Simulation summary

Within DFT (r2SCAN), Sc4TiGe3 [#162] is found to have a volume of 19.3 Å³/atom. Mg4BeGa6Al4Te20 [C2] was studied in DFT (r2SCAN), where its bulk modulus equals 32 GPa. Within DFT (r2SCAN), HfMo3C3 [#221] is found to have a magnetic moment of 0.00 μB/atom. Within r2SCAN+rVV10, B4AsP3 [#156] is found to have a bulk modulus of 164 GPa. Within r2SCAN+U, MoO2 (molybdenum dioxide) [#87] is found to have a largest atomic moment of 1.17 μB, a magnetisation of 0.53 T and a lead of parallel spins over the best other order of 34 meV per magnetic atom. CaFe2B4 [#71] was studied in DFT (r2SCAN) (remark: the magnetic order is undecided), where its magnetic moment equals 0.66 μB/atom. BiTe2 [#166] was studied in rev-vdW-DF2, where its formation energy equals -0.05 eV/atom. SrGa2Te4 [#97] was studied in DD-r2SCANH with spin-orbit coupling, where its excess of the least direct gap over the band gap by DD-r2SCANH equals 0.55 eV. Rb2Si4O9 [#189] was studied in r2SCAN+rVV10, where its formation energy equals -2.78 eV/atom. When Rb2Si4O9 (phase not stated) is measured, the formation enthalpy is -1030 kcal/mol (298 K). Within hybrid DFT (HSE06), Rb2Zn2O3 [#12] is found to have a volume of 16.7 Å³/atom. spinel CdAl2S4 [Fd-3m] was studied in DFT (r2SCAN), where its volume equals 19.5 Å³/atom. As measured, CdAl2S4 (I-4) has a volume of 22.82 Å³/atom (diffraction). Au (gold) [#164] was studied in r2SCAN+rVV10, where its formation energy equals 0.11 eV/atom. RuC2O2I2 [#2] was studied in r2SCAN+rVV10, where its bulk modulus equals 12 GPa. Within hybrid DFT (HSE06), LiNiScWO6 [#146] is found to have a magnetic moment of 0.00 μB/atom. Within DFT (r2SCAN), Mo5Os4Ir15 [#187] is found to have a shear modulus of 212 GPa and a Young's modulus of 536 GPa. Within hybrid DFT (HSE06), a neutral O vacancy (VO) in calcite-type aluminum orthoborate is found to have a change of the net moment by a vacancy of 0.00 μB.